Calculations on rhombohedral LaAlO3 (R-3c) (+2.4% shear strain between [1-100] and [11-20]) with DFT-HSE06 yield a calculated energy band gap of 5.17 eV. Measurements on unstrained LaAlO3 (R-3c) find a band gap of 5.6 eV (single crystal, optical measurement). Calculations on Te5 Zr1 (Cmcm, #63) (uniaxial strain ∥ [001]: +0.75%) with revPBE0 yield a calculated energy band gap of 0.53 eV. In experiments on Te5 Zr1 (Cmcm), the band gap is 0.01 eV (single crystal, approximate, chemical vapour transport grown, resistivity peak at 145 K). Calculations on Hf2SnS4Se2 (P-3m1) with r2SCAN+D3(BJ) yield an a of 3.685 Å, a unit cell dimension c of 18.05 Å, a density ρ of 5.960 g/cm^3 and an average nearest-neighbor distance ⟨dNN⟩ of 2.590 Å. Calculations on Mo2 Se5 Te3 V1 W1 (Pm, #6) (P = 3 GPa) with optB88-vdW (remark: doubtful: the average over energy may be far from the value at the Fermi level itself, and can even change the other way) yield a density of states within about 0.4 eV of the Fermi energy of 0.391 states/eV per atom.